DFT results

DFT (PBE) gives ordered Cd₀.₅Zn₀.₅S₀.₅Se₀.₅ (R3m, #160) a C33 of 99.40 GPa and a C44 of 18.60 GPa. DFT-LDA predicts that CdZn₂Te₃ (P3m1, #156) has a C33 of 93.81 GPa, a C44 of 18.58 GPa, a Voigt-Reuss-Hill Poisson ratio ν_VRH of 0.316, a speed of sound (longitudinal, polycrystalline) of 3.669 km/s, a transverse acoustic velocity vT in polycrystalline form of 1.903 km/s and a Debye temperature ΘD from the average sound velocity of 205.7 K. DFT (PBEsol) gives SnSiO4 (I-4m2) a C33 of 281.0 GPa, a C44 of 68.63 GPa, a Voigt-Reuss-Hill Poisson ratio ν_VRH of 0.330, a speed of sound (longitudinal, polycrystalline) of 7.389 km/s, a transverse acoustic velocity vT in polycrystalline form of 3.720 km/s and a Debye temperature ΘD from the average sound velocity of 555.0 K. DFT-LDA predicts that wurtzite AlN (P63mc) (on the lattice of GaN) has a C33 of 327.4 GPa, a C44 of 106.9 GPa, a Voigt-Reuss-Hill Poisson ratio ν_VRH of 0.191, a speed of sound (longitudinal, polycrystalline) of 10.13 km/s, a transverse acoustic velocity vT in polycrystalline form of 6.267 km/s and a Debye temperature ΘD from the average sound velocity of 922.7 K. As measured, unstrained AlN (P63mc) has a Poisson's ratio of 0.25 (ceramic, 298 K), a longitudinal speed of sound of 10.4 km/s and a transverse speed of sound of 6360 m/s. As measured, unstrained AlN (wurtzite, P63mc) has a C33 of 395 GPa, a C44 of 120 GPa (300 K) and a Debye temperature of 1150 K. DFT (PBE) predicts that Li₇Au₂N₃ (R-3m, #166) has a C33 of 269.4 GPa and a C44 of 23.25 GPa. DFT (PBEsol) gives ordered Ga₀.₅Al₀.₅Sb (P3m1, #156) a C33 of 112.0 GPa, a C44 of 23.45 GPa, a Voigt-Reuss-Hill Poisson ratio ν_VRH of 0.265, an empirical-model Hv of 4.429 GPa, a speed of sound (longitudinal, polycrystalline) of 4.325 km/s and a transverse acoustic velocity vT in polycrystalline form of 2.447 km/s. Experiment gives Ga0.5Al0.5Sb (alloy, F-43m) a Knoop hardness of 3.29 GPa (polycrystal). rev-vdW-DF2 gives ZrSSe (P3m1, #156) a C33 of 39.98 GPa and a C44 of 11.53 GPa. rVV10 predicts that CuI2 (P42/nmc) has a C33 of 24.82 GPa, a C44 of 9.70 GPa and a Voigt-Reuss-Hill Poisson ratio ν_VRH of 0.361. r2SCAN meta-GGA predicts that ordered ScGa₀.₅Al₀.₅O₃ (R3, #146) has a C33 of 267.8 GPa, a C44 of 90.67 GPa, a Voigt-Reuss-Hill Poisson ratio ν_VRH of 0.292, a speed of sound (longitudinal, polycrystalline) of 8.358 km/s, a transverse acoustic velocity vT in polycrystalline form of 4.526 km/s and a Debye temperature ΘD from the average sound velocity of 693.5 K. DFT (PBEsol) gives stishovite (SiO2) (P42/mnm) (at 5 GPa) a C33 of 744.0 GPa and a C44 of 251.6 GPa. Measurements on SiO2 (stishovite (rutile structure), P42/mnm) at ambient pressure find a C33 of 776 GPa (298 K) and a C44 of 252 GPa (298 K). DFT (PBE) predicts that CdS (P63mc) (on the lattice of CdSe) has a C33 of 57.45 GPa, a C44 of 16.43 GPa, a Voigt-Reuss-Hill Poisson ratio ν_VRH of 0.227, a speed of sound (longitudinal, polycrystalline) of 3.584 km/s, a transverse acoustic velocity vT in polycrystalline form of 2.129 km/s and a Debye temperature ΘD from the average sound velocity of 226.9 K. When unstrained CdS (P63mc) is measured, the C33 is 93.7 GPa (300 K), the Poisson's ratio is 0.364 (isotropic average of measured elastic constants) and the longitudinal speed of sound is 4.5 km/s (single crystal, 300 K, piezoelectrically active mode). When unstrained CdS (hexagonal, P63mc) is measured, the C44 is 15.04 GPa (single crystal, constant electric field). When unstrained CdS (wurtzite, P63mc) is measured, the transverse speed of sound is 1.84 km/s and the Debye temperature is 220 K. DFT (PBEsol) gives hexagonal cadmium selenide a C33 of 82.18 GPa, a C44 of 12.67 GPa, a Voigt-Reuss-Hill Poisson ratio ν_VRH of 0.370, a speed of sound (longitudinal, polycrystalline) of 3.574 km/s, a transverse acoustic velocity vT in polycrystalline form of 1.623 km/s and a Debye temperature ΘD from the average sound velocity of 178.8 K. Experiment gives it a C33 of 84.51 GPa (single crystal, 300 K), a C44 of 13 GPa (hexagonal, 298 K, ultrasound), a Poisson's ratio of 0.37, a longitudinal speed of sound of 3.63 km/s, a transverse speed of sound of 1540 m/s (hexagonal, class 6mm, piezoelectrically stiffened shear mode v4D) and a Debye temperature of 181.7 K (at 0 K). PBE+D3(BJ) predicts that ordered Sn₀.₅Ge₀.₅Se₂ (P-3m1, #164) has a C33 of 31.26 GPa, a C44 of 10.44 GPa and a Voigt-Reuss-Hill Poisson ratio ν_VRH of 0.288. DFT (PBE) predicts that ordered Ba₀.₅Ca₀.₅SnO₃ (P4/mmm, #123) has a C33 of 269.3 GPa, a C44 of 69.98 GPa, a Voigt-Reuss-Hill Poisson ratio ν_VRH of 0.258, a speed of sound (longitudinal, polycrystalline) of 6.407 km/s, a transverse acoustic velocity vT in polycrystalline form of 3.660 km/s and a Debye temperature ΘD from the average sound velocity of 502.4 K. DFT (PBEsol) predicts that GeSi₅ (P3m1, #156) has a C33 of 186.7 GPa, a C44 of 54.59 GPa, a Voigt-Reuss-Hill Poisson ratio ν_VRH of 0.225, an empirical-model Hv of 9.122 GPa, a speed of sound (longitudinal, polycrystalline) of 7.685 km/s and a transverse acoustic velocity vT in polycrystalline form of 4.577 km/s. DFT (PBE) gives ZnIn2Se4 (I-4) a C33 of 43.98 GPa, a C44 of 22.14 GPa, a Voigt-Reuss-Hill Poisson ratio ν_VRH of 0.255, a speed of sound (longitudinal, polycrystalline) of 3.165 km/s, a transverse acoustic velocity vT in polycrystalline form of 1.816 km/s and a Debye temperature ΘD from the average sound velocity of 196.8 K. DFT (PBEsol) gives BeSeO4 (I-4) a C33 of 68.92 GPa, a C44 of 29.14 GPa, a Voigt-Reuss-Hill Poisson ratio ν_VRH of 0.164, a speed of sound (longitudinal, polycrystalline) of 4.509 km/s, a transverse acoustic velocity vT in polycrystalline form of 2.859 km/s and a Debye temperature ΘD from the average sound velocity of 397.6 K. DFT-LDA gives MoSSe (P-3m1, #164) a C33 of 39.80 GPa, a C44 of 12.12 GPa and a Voigt-Reuss-Hill Poisson ratio ν_VRH of 0.246. DFT (PBEsol) gives Ge₃C (P-4m2, #115) a C33 of 183.3 GPa, a C44 of 84.56 GPa, an empirical-model Hv of 9.928 GPa, a speed of sound (longitudinal, polycrystalline) of 5.777 km/s, a transverse acoustic velocity vT in polycrystalline form of 3.405 km/s and a Debye temperature ΘD from the average sound velocity of 438.3 K. DFT-LDA predicts that magnesium bromide (R-3m, #166) has a C33 of 30.42 GPa, a C44 of 6.74 GPa and a Voigt-Reuss-Hill Poisson ratio ν_VRH of 0.278. DFT (PBE) gives ordered Ga₀.₅Al₀.₅N (P3m1, #156) (on the lattice of InAlN2) a C33 of 203.4 GPa, a C44 of 83.07 GPa, a Voigt-Reuss-Hill Poisson ratio ν_VRH of 0.082, a speed of sound (longitudinal, polycrystalline) of 7.251 km/s, a transverse acoustic velocity vT in polycrystalline form of 4.892 km/s and a Debye temperature ΘD from the average sound velocity of 671.7 K. DFT-LDA predicts that scandium triiodide (P-31m, #162) has a C33 of 24.33 GPa, a C44 of 5.50 GPa and a Voigt-Reuss-Hill Poisson ratio ν_VRH of 0.238. r2SCAN meta-GGA gives sodium bismuthate(V) (R3c, #161) a C33 of 160.2 GPa, a C44 of 75.24 GPa, a Voigt-Reuss-Hill Poisson ratio ν_VRH of 0.255, a speed of sound (longitudinal, polycrystalline) of 5.229 km/s, a transverse acoustic velocity vT in polycrystalline form of 2.998 km/s and a Debye temperature ΘD from the average sound velocity of 419.9 K. DFT (PBE) predicts that AgFeC₂O₆ (R-3, #148) (remark: not the ground state) has a C33 of 66.24 GPa, a C44 of 14.57 GPa and a maximum spin magnetic moment on a single atom of 3.808 Bohr magnetons. DFT (PBE) predicts that InGaO₃ (P6₃/mmc, #194) has a C33 of 252.9 GPa, a C44 of 87.49 GPa, a Voigt-Reuss-Hill Poisson ratio ν_VRH of 0.310, a speed of sound (longitudinal, polycrystalline) of 6.411 km/s, a transverse acoustic velocity vT in polycrystalline form of 3.361 km/s and a Debye temperature ΘD from the average sound velocity of 488.7 K. PBE+D3(BJ) gives LiTi3S6 (P-3m1) a C33 of 77.27 GPa, a C44 of 24.25 GPa and a Voigt-Reuss-Hill Poisson ratio ν_VRH of 0.203. DFT (PBE) gives ZnTiCS (R3m) a C33 of 101.3 GPa, a C44 of 17.66 GPa and a harmonic mean of the directional hole effective masses of 1.040 mₑ. r2SCAN meta-GGA predicts that α-quartz germanium oxide has a C33 of 111.4 GPa, a C44 of 34.63 GPa, a Voigt-Reuss-Hill Poisson ratio ν_VRH of 0.231, a speed of sound (longitudinal, polycrystalline) of 4.264 km/s, a transverse acoustic velocity vT in polycrystalline form of 2.523 km/s and a Debye temperature ΘD from the average sound velocity of 348.8 K. Measurements on it find a C33 of 118 GPa (single crystal, Brillouin scattering), a C44 of 38.6 GPa (single crystal, Brillouin scattering), a longitudinal speed of sound of 4.1 km/s (α-quartz, polycrystal) and a transverse speed of sound of 2.55 km/s (α-quartz, polycrystal). Measurements on GeO2 (amorphous) find a Debye temperature of 309 K (low-temperature limit). Measurements on GeO2 (amorphous, vitreous) find a Poisson's ratio of 0.19 (77 K). DFT-LDA predicts that ordered In₀.₅Ga₀.₅N (P3m1, #156) has a C33 of 327.8 GPa, a C44 of 62.42 GPa, a Voigt-Reuss-Hill Poisson ratio ν_VRH of 0.302, an empirical-model Hv of 11.25 GPa, a speed of sound (longitudinal, polycrystalline) of 6.271 km/s and a transverse acoustic velocity vT in polycrystalline form of 3.340 km/s. DFT (PBE) predicts that ordered Sc₀.₂₅In₀.₅Al₀.₂₅N (P-42m, #111) has a C33 of 173.7 GPa, a C44 of 83.74 GPa, a Voigt-Reuss-Hill Poisson ratio ν_VRH of 0.319, a speed of sound (longitudinal, polycrystalline) of 6.466 km/s, a transverse acoustic velocity vT in polycrystalline form of 3.331 km/s and a Debye temperature ΘD from the average sound velocity of 459.0 K. PBE+D3 gives wurtzite zinc telluride (P6₃mc, #186) a C33 of 96.37 GPa and a C44 of 18.62 GPa. r2SCAN meta-GGA predicts that ordered Hg₀.₅Cd₀.₅S₀.₅Te₀.₅ (P-4m2, #115) has a C33 of 57.71 GPa, a C44 of 11.94 GPa, a Voigt-Reuss-Hill Poisson ratio ν_VRH of 0.386, a speed of sound (longitudinal, polycrystalline) of 3.146 km/s, a transverse acoustic velocity vT in polycrystalline form of 1.358 km/s and a Debye temperature ΘD from the average sound velocity of 146.5 K.